With SevenNet-0 (machine-learned potential), we obtain for the (100) surface of NpRu2Si2 (space group I4/mmm) (8.2 Å film) a surface energy of 1.49 J/m².

Calculations on CaMg5As4 (calcium magnesium arsenide) (space group P-3m1, #164) with DFT-PBEsol (remark: without LO-TO splitting) yield a highest optical phonon frequency at Γ of 281 cm⁻¹.

With DFT-r2SCAN, we obtain for the (0001) facet of Ag-Al compound Ag6Al (space group R-3, #148) (d_slab = 11.6 Å) a calculated band gap E_g of 0.00 eV.

With evGW@r²SCAN, we obtain for a Se_O center (site 4 of 4) in β-Li3TaO4 (1 in every 16 substituted) a calculated max. energy gap near E_F of 5.357 eV and a calculated energy of the lowest unoccupied state relative to the highest occupied state of 5.357 eV. Measurements on undoped Li3TaO4 (C2/c) find a smallest direct gap of 4.85 eV (diffuse reflectance).

Calculations on a Lu_La center in orthorhombic LaInO3 (space group Pnma, #62) (1 in every 8 substituted) with DFT-HSE06 (remark: doubtful: it includes the strain energy of another functional's geometry) yield an energy of substitution of 0.39 eV.

Calculations on a Zr_Sc center (next to 10 In and 2 Sc) in Sc-In compound Sc3In7 (space group P-1, #2) (1 in every 9 substituted) with DFT-r2SCAN yield a density of electronic states g(E) within roughly 0.4 eV on either side of the Fermi level of 0.470 states/eV per atom.

With MACE-MPA-0 (machine-learned potential), we obtain for Li6TaNbO8 (space group P-1) (remark: doubtful: the cell and its end members may not have kept one structure) a ΔE_mix vs. C2/m Li3TaO4 and C2/m Li3NbO4 of -0.830 meV per atom.

Calculations on Fe (001) (space group Fm-3m, #225) (d_slab = 6.8 Å) with DFT-r2SCAN (remark: doubtful) yield a largest local spin magnetic moment μ_spin of 2.907 Bohr magnetons.

With DFT-r2SCAN, we obtain for the Ti-Mn-Cr compound Ti3Mn4Cr (space group Im-3m, #229) (remark: doubtful) a volume per atom of 15.4 Å³/atom.

Calculations on the Zr-Pd-Au compound Zr2PdAu3 (space group P4mm, #99) with r²SCAN+rVV10 yield a density of electronic states g(E) within roughly 0.4 eV on either side of the Fermi level of 0.374 states/eV per atom.

Calculations on the Cu-Zn-Ga compound Cu6ZnGa (space group P-6m2, #187) with DFT-HSE06 yield a density of electronic states g(E) within roughly 0.4 eV on either side of the Fermi level of 0.235 states/eV per atom.

Calculations on a nanosheet of Nb2RhS6 (niobium rhodium sulfide) with DFT-r2SCAN yield a unit-cell edge length a of 3.225 angstrom, a lattice constant b of 18.18 angstrom and a thickness between the outermost atoms of 3.651 angstrom.

Calculations on KRbNbBr2I4 (space group C2, #5) with PET-OMAD-S (machine-learned potential) yield an aggregate shear-wave velocity V_S of 1.077 km/s and a Θ_D (elastic) of 108.6 K.

With r²SCANh, we obtain for AgAu3Hg4Se3S (space group P1, #1) a calculated band gap E_g of 0.96 eV.

Calculations on Fe5Si (iron silicide) (space group P-3m1, #164) with r²SCAN+SOC yield a total magnetic moment per atom of 1.92 μB per atom.

With DFT-r2SCAN, we obtain for a Pb_Al center in Cu-Al compound Cu4Al (space group P213, #198) (1 in every 8 substituted) a density of electronic states g(E) within roughly 0.4 eV on either side of the Fermi level of 0.235 states/eV per atom.